First-principles data

hafnium tungsten vanadium selenide Hf₂WV₂Se₁₀ (space group P3̄m1)
functional: HSE06
net moment: 0.13 μB/atom

Mn-Sn compound Mn₃Sn (space group P6₃/mmc), under 6 GPa pressure
functional: r2SCAN
remark: doubtful
volume: 15.3 Å³/atom

C₄N₅S₃ (space group P1̄), under 3 GPa pressure
functional: r²SCAN+D3(BJ)
density of states within about 0.4 eV of the Fermi level: 0.153 states/eV per atom

Fe-Rh-Ni compound FeRhNi₂ (space group P4/mmm)
functional: PBEsol
net moment: 1.19 μB/atom

CrAg4 (space group P-1), on the lattice of CrPt4
functional: PBEsol+DMFT
largest lasting moment of a d shell in the paramagnet: 4.280 μB
largest instantaneous moment of a d shell: 4.369 μB

uranium rhenium oxide U₃ReO₁₂ (space group Im3̄m)
functional: HSE06
remark: doubtful
theoretical band gap: 0.00 eV

magnesium tin zinc oxide MgSn₂Zn₃O₆ (space group P4mm)
functional: r²SCAN+D3(BJ)
lattice constant a: 3.886 Å
lattice constant c: 12.27 Å
density: 4.962 g/cm³
mean distance to the nearest neighbour: 2.030 Å

Ta10Nb3 (space group P-1), at 6 GPa
functional: PET-MAD-S 1.6 (machine-learned potential)
volume: 17.4 Å³/atom

titanium zirconium tin selenide TiZrSnSe₆ (space group P312)
functional: r²SCAN+rVV10
elastic constant C44: 8.81 GPa
Poisson's ratio (Hill average): 0.266

Ti-Cu-Cd compound TiCu₄Cd (space group F4̄3m)
functional: PBEsol
bulk modulus: 148 GPa

zirconium niobium magnesium carbide Zr₃NbMg₂C₂ (space group P3m1), P3m1 atomic arrangement with 17% mixed pairs
functional: HSE03
theoretical band gap: 0.00 eV

Ti-Ru-Al compound Ti₄Ru₅Al (space group P4/mmm)
functional: SevenNet-l3i5 (machine-learned potential)
lowest optical phonon at the zone centre (negative if imaginary): 58.52 cm⁻¹

zinc nickel oxide Zn₂NiO₃ (space group P3̄m1)
functional: PBEsol
mean electron mass: 0.24 m_e

Ta-Co-Al-Ga compound Ta₈Co₂AlGa (space group P422), -3% (001) biaxial strain, out-of-plane dimension fixed
functional: r²SCAN+rVV10+SOC
density of states within about 0.4 eV of the Fermi level: 0.707 states/eV per atom

nickel lead silicide Ni₅PbSi (space group P4/mmm)
functional: TM
volume: 12.7 Å³/atom

cadmium zinc oxide CdZn₃O₄ (space group R3̄m), (0001) biaxial strain, ε = -2%
functional: r2SCAN
lattice constant a: 3.032 Å
lattice constant c: 31.16 Å
density: 7.481 g/cm³
mean distance to the nearest neighbour: 2.155 Å
shortest distance from Cd to its first shell of neighbours: 2.322 Å
longest distance from Cd to its first shell of neighbours: 2.322 Å

cerium iron boride CeFe₃B₂ (space group P6/mmm)
functional: PBEsol
density of states within about 0.2 eV of the Fermi level: 1.041 states/eV per atom
spin polarisation near the Fermi level: -31.11 %
largest spin moment on one atom: 0.228 μB

BeCu2SiS4 (space group Ama2)
functional: PBEsol
mean electron mass: 0.47 m_e

mercury cadmium zinc selenide HgCdZnSe₃ (space group Imm2)
functional: PET-OMAD-S (machine-learned potential)
remark: without LO-TO splitting
top optical phonon: 201 cm-1

monoclinic calcium acetylide-II
functional: HSE06
theoretical smallest direct gap: 4.002 eV

nickel selenide Ni₂Se₃ (space group R3̄m)
functional: HSE06
remark: doubtful: it includes the strain energy of another functional's geometry
energy of formation: -0.20 eV/atom

SrLaFeSnO₆ (space group Pc)
functional: r²SCAN+rVV10
remark: not the ground state
largest spin moment on one atom: 4.052 μB

Y3P2 (space group R-3m)
functional: HSE06
volume: 26.2 Å³/atom

2H-niobium disulphide (space group P6₃/mmc), +2% uniaxial strain parallel to [112̄0]
functional: LDA+SOC
density of states within about 0.2 eV of the Fermi level: 0.925 states/eV per atom

Al-Ga compound AlGa (space group R3̄m)
functional: OFR2
volume: 16.4 Å³/atom

Ca2Zr2N5 (space group P4/mmm)
functional: LDA
energy of formation: -1.07 eV/atom

wurtzite zinc sulphide (space group P6₃mc)
functional: PET-OMat-S+D3(BJ) (machine-learned potential)
energy of formation: -0.87 eV/atom
expt.: ZnS (F-43m): formation enthalpy = -206.1 kJ/mol, or -1.068 eV/atom

Ru-Ni-Al compound Ru₃Ni₂Al₅ (space group P2/m)
functional: PET-OMat-S (machine-learned potential)
bulk modulus: 178 GPa

ilmenite nickel(II) titanate (space group R3̄)
functional: PBEsol+U
net moment: 0.40 μB/atom
expt.: saturation moment per atom = 0.446 μB (in a saturating field, 1.5 K, pulsed-field magnetisation)

WMoGeSi₃ (space group P4mm)
functional: r2SCAN
lattice constant a: 3.236 Å
lattice constant c: 7.915 Å
density: 8.751 g/cm³
mean distance to the nearest neighbour: 2.594 Å
shortest distance from Ge to its first shell of neighbours: 2.621 Å
longest distance from Ge to its first shell of neighbours: 2.691 Å

HfTiS₃Se (space group Cm), under +1.8% shear between [001] and [010]
functional: PET-MAD-S 1.6+D3(BJ) (machine-learned potential)
energy relative to the unstrained cell: 1.062 meV/atom
shear stress: 0.916 GPa

BaMn₂PSb (space group I4mm), AFM stacking of FM (110) layers
functional: r2SCAN
density of states within about 0.4 eV of the Fermi level: 0.443 states/eV per atom
spin polarisation near the Fermi level: -15.20 %
largest spin moment on one atom: 3.388 μB